| Crystal | Symmetry | Case | experiment | Theory | Remark | Result |
|---|---|---|---|---|---|---|
| orthorhombic FeCuK3O4 | Cmcm | - | - | PBE+U | - | cell length a 6.226 Å; b 9.257 Å; cell parameter along the c axis 10.99 Å |
| TiCoNi2Al2 | Amm2 | -0.8% uniaxial strain along [010] | - | r2SCAN meta-GGA | - | density of states N(E) averaged over approximately EF ± 0.2 eV 0.576 states/eV per atom; strain energy 0.524 meV atom⁻¹; stress along the uniaxial loading direction (positive for tension) -1.737 GPa |
| rhombohedral Y2Sc4O9 | R3 | - | - | DFT (PBEsol) | - | mass density 4.735 g/cc; average nearest-neighbor distance 2.091 Å; cell length a 5.960 Å; cell parameter along the c axis 17.15 Å; mean first-shell distance ⟨R⟩ for the Sc site 2.221 Å |
| triclinic In3AlSc2N6 | P1 | +0.75% biaxial strain in the (010) plane | - | DFT (PBE) | - | V/N 14.7 Å³/atom |
| tetragonal Ni3Pd | P4/mmm | -2.4% uniaxial strain along [110] | unstrained Ni0.75Pd0.25 (alloy, Fm-3m): saturation moment per atom 0.59 μB | revPBE | - | net magnetization 0.59 μB/atom |
| Sb2Te3 | R-3m | -1.5% biaxial strain in the (0001) plane | unstrained Sb2Te3 (R-3m): volume 31.24 Å³/atom (diffraction) | DFT-LDA | - | V/N 31.0 Å³/atom |
| Fe2OSe | R-3m | - | - | PBE+U | - | density of states N(E) averaged over approximately EF ± 0.2 eV 0.625 states/eV per atom; average Fermi velocity 2.125 10⁵ m/s; degree of spin polarisation around EF -58.97 %; maximum spin magnetic moment on a single atom 3.543 μ_B |
| rhombohedral ordered FeCo2In0.5Al0.5 | R-3m | +3.6% biaxial strain in the (0001) plane | - | DFT (PBEsol) | doubtful | density of states N(E) averaged over approximately EF ± 0.2 eV 0.310 states/eV per atom; degree of spin polarisation around EF 39.35 % |